{"compound": "Mg₂BaP₂", "space_group": "P3̄m1, no. 164", "method": "PET-OMat-S+D3(BJ) (machine-learned potential)", "volume [Å^3/atom]": 24.5}
{"compound": "Ti₂LaSbO₆", "space_group": "Cm, no. 8", "method": "DFT (PBE)", "near-Fermi-level density of states (DOS, window half-width ≈ 0.2 eV) [states/eV per atom]": 0.128}
{"compound": "GaP", "space_group": "F-43m", "system": "on the lattice of GaAs", "method": "PBE+D3(BJ)", "signed birefringence (nε − nω)": 0.000}
{"compound": "CeTi", "space_group": "R-3m", "system": "on the lattice of CeHf", "method": "DFT (PBEsol)", "near-Fermi-level density of states (DOS, window half-width ≈ 0.2 eV) [states/eV per atom]": 2.920, "mean carrier speed at the Fermi energy [10⁵ m/s]": 2.006}
{"compound": "Zn₂Cu₃Ca", "space_group": "Cmmm, no. 65", "method": "PET-MAD-S 1.6 (machine-learned potential)", "ΔEf [eV/atom]": -0.23}
{"compound": "Ni2GeSi", "space_group": "Pmc21", "system": "-0.5% uniaxial strain along [010]", "method": "DFT (PBEsol)", "volume [Å^3/atom]": 12.5}
{"compound": "BST50", "space_group": "Amm2, no. 38", "method": "DFT (PBE)", "remark": "without LO-TO splitting", "ω_max(Γ) [cm-1]": 686}
{"compound": "TiSrO₂Se", "space_group": "Pmm2, no. 25", "method": "revTPSS", "volume [Å^3/atom]": 17.8}
{"compound": "In2S3", "space_group": "R-3m", "system": "on the lattice of Sb2S3", "method": "PBE+D3(BJ)", "remark": "doubtful", "orientationally averaged electronic relative permittivity εr,∞": 8.225, "long-wavelength index of refraction (isotropic average)": 2.868, "expt.": "In2S3 (γ, P-3m1): refractive index 2.84 (300 K, Sb-doped); unstrained In2S3 (I41/amd): electronic permittivity 6.5"}
{"compound": "InScN₂", "space_group": "Amm2, no. 38", "method": "rev-vdW-DF2", "average electron effective mass [m0]": 0.38}
{"compound": "Cd₈S₅Se₃", "space_group": "Pm, no. 6", "system": "+1% uniaxial strain along [001]", "method": "Stillinger-Weber (force field)", "volume [Å^3/atom]": 26.0}
{"compound": "NbFePb₂O₆", "space_group": "P4/mmm, no. 123", "system": "-1.6% biaxial strain in the (001) plane", "method": "DFT (PBEsol)", "near-Fermi-level density of states (DOS, window half-width ≈ 0.2 eV) [states/eV per atom]": 0.287, "near-EF spin polarization [%]": -44.84, "largest local magnetic moment (spin contribution) [μB]": 3.067, "E_strain [meV atom⁻¹]": 5.649, "avg. in-plane stress (+ = tension) [GPa]": -4.513, "expt.": "unstrained PbFe0.5Nb0.5O3 (alloy, rhombohedral perovskite, R3): ordered moment 0.8 μB (polycrystal, for Fe, 77 K, neutron diffraction)"}
{"compound": "Li₈GeO₆", "space_group": "P6₃cm, no. 185", "method": "MACE-MPA-0+D3(BJ) (machine-learned potential)", "volume [Å^3/atom]": 9.3, "expt.": "volume 9.37 Å³/atom (diffraction)"}
{"compound": "LiSbS₂", "space_group": "R3̄m, no. 166", "method": "PBE+D3", "K0 [GPa]": 48}
{"compound": "MoZrSi₄", "space_group": "P2, no. 3", "method": "revTPSS", "remark": "doubtful: it includes the strain energy of another functional's geometry", "ΔEf [eV/atom]": -0.62}
{"compound": "InSc₄N₅", "space_group": "C2/m, no. 12", "system": "+2% uniaxial strain along [100]", "method": "DFT (PBE)", "E_strain [meV atom⁻¹]": 4.989, "longitudinal stress in uniaxial tension (+) or compression (−) [GPa]": 6.732}
{"compound": "HgMgO₂", "space_group": "P3m1, no. 156", "method": "PET-OMat-S (machine-learned potential)", "K0 [GPa]": 90}
{"compound": "TiHfSi₂O₈", "space_group": "I4̄m2, no. 119", "method": "MACE-MPA-0 (machine-learned potential)", "ΔEf [eV/atom]": -3.13}
{"compound": "InGaS2", "system": "sheet, on the lattice of InGaSe2", "method": "HSEsol", "computed minimum direct band gap [eV]": 1.847}
{"compound": "B₆N₅P", "space_group": "R32, no. 155", "method": "DFT-LDA", "harmonic average of the effective mass of holes over crystal directions [m0]": 0.452}
{"compound": "AlIn₆PAs₆", "space_group": "Cm, no. 8", "method": "SevenNet-0+D3(BJ) (machine-learned potential)", "remark": "without LO-TO splitting", "ω_max(Γ) [cm-1]": 341}
{"compound": "ZrHfN₂", "space_group": "C2/m, no. 12", "system": "+0.8% biaxial strain in the (010) plane", "method": "DFT (PBEsol)", "volume [Å^3/atom]": 11.7}
{"compound": "Ga₄InN₅", "space_group": "R3m, no. 160", "system": "-3% biaxial strain in the (0001) plane", "method": "DFT-LDA", "remark": "doubtful", "E_strain [meV atom⁻¹]": 28.86}
{"compound": "titanium mononitride", "space_group": "P6₃/mmc, no. 194", "method": "DFT-LDA", "volume [Å^3/atom]": 9.1, "expt.": "TiN (Fm-3m): volume 9.49 Å³/atom (diffraction)"}
{"compound": "Ti₅HfN₆", "space_group": "P1̄, no. 2", "system": "-1.2% biaxial strain in the (100) plane", "method": "r2SCAN meta-GGA", "computed bandgap energy [eV]": 0.00}
{"compound": "BiNbLi₂O₆", "space_group": "R3, no. 146", "system": "-1% biaxial strain in the (0001) plane", "method": "DFT (PBEsol)", "computed bandgap energy [eV]": 1.57}
{"compound": "Al₆PN₅", "space_group": "P31m, no. 157", "method": "PET-OMAD-S (machine-learned potential)", "single-crystal elastic constant C44 [GPa]": 85.99, "Poisson's ratio (Voigt–Reuss–Hill average)": 0.267, "vL (polycrystal) [km s⁻¹]": 9.670, "transverse sound velocity vt of the polycrystalline aggregate [km s⁻¹]": 5.455, "Debye characteristic temperature from elastic data [K]": 794.9}
{"compound": "Co2Al2O5", "space_group": "P63/mmc", "method": "r2SCAN meta-GGA", "largest local magnetic moment (spin contribution) [μB]": 2.610}
{"compound": "Co₄Ru₂MoW", "space_group": "Amm2, no. 38", "system": "+1% biaxial strain in the (001) plane", "method": "DFT (PBEsol)", "near-Fermi-level density of states (DOS, window half-width ≈ 0.2 eV) [states/eV per atom]": 0.827, "E_strain [meV atom⁻¹]": 4.482, "avg. in-plane stress (+ = tension) [GPa]": 6.012}
{"compound": "GaAlNAs", "space_group": "Pmm2", "method": "WC", "remark": "doubtful: it includes the strain energy of another functional's geometry", "ΔEf [eV/atom]": -0.45}
{"compound": "titanium trialuminide", "space_group": "I4/mmm, no. 139", "system": "on the lattice of HfAl3", "method": "r2SCAN meta-GGA", "near-Fermi-level density of states (DOS, window half-width ≈ 0.2 eV) [states/eV per atom]": 0.334}
{"compound": "Ag3Bi2SbS6", "space_group": "P-3m1", "method": "r2SCAN meta-GGA", "ΔEf [eV/atom]": -0.28}